DFT results

SevenNet-l3i5 (machine-learned potential) predicts that Ti3SnC (Pm-3m) (remark: without LO-TO splitting) has a top zone-centre optical mode of 493 cm^-1.
GLLB-SC gives TiS3 (P2_1/m) a computed Eg (direct) of 0.722 eV. In experiments on it, the band gap is 1.07 eV (optical absorption).
MS-B86bl gives Ta5Sb (P-62m) a density of states N(E) averaged over approximately EF ± 0.2 eV of 0.910 states/eV per atom and an energy relative to the P2/m phase of 229.7 meV/atom.
PBEsol predicts that Mg2Mn2S3Te (R3m) has a V/N of 24.2 A^3/atom.
r²SCAN gives SrCu2O2 (I4_1/amd) (+2.25% uniaxial strain along [110], other dimensions held) an electron band mass of 0.57 m0.
PBEsol predicts that NiPd4In (Cmmm) has a V/N of 14.6 A^3/atom.
SCAN gives Mg2CdSnO4 (Imm2) (remark: doubtful) an electron band mass of 0.85 m0.
r2SCAN+rVV10 gives FeS6F2 (P-1) (spins alternating (010) planes) a V/N of 18.3 A^3/atom.
WC predicts that SrPd5 (F-43m) (remark: doubtful: it includes the strain energy of another functional's geometry) has an enthalpy of formation of -0.23 eV/atom.
HSE06 gives Bi2SbTe4 (Imma) a computed band gap of 0.00 eV.
SevenNet-l3i5 (machine-learned potential) predicts that MgNiO2 (Pmmm) has a V/N of 9.5 A^3/atom.
PBEsol predicts that CoPt2Pd (P4/mmm) has a νH of 0.319, a polycrystalline longitudinal sound velocity of 4.807 km/s, a polycrystalline shear wave velocity of 2.476 km/s and a Debye temperature ΘD from the average sound velocity of 343.8 K.
r2SCAN+D3(BJ)+SOC predicts that Mg4Pd3Cu (Cmcm) has a density of states N(E) averaged over approximately EF ± 0.4 eV of 0.340 states/eV per atom.
LDA+SOC gives Ni3Pt4Cu (P4/mmm) a total magnetic moment per atom of 0.27 μB/atom.
HSE06 gives InAl2B2As5 (C2) (Cm order with 53% unlike pairs) a relative energy taking the Cm atomic ordering with 37% unlike-species pairs as zero of -7.412 meV/atom.
AM05 predicts that CdI2-type PtSe2 has a density of states N(E) averaged over approximately EF ± 0.2 eV of 0.275 states/eV per atom and a mean carrier speed at the Fermi energy of 4.616 10⁵ m/s.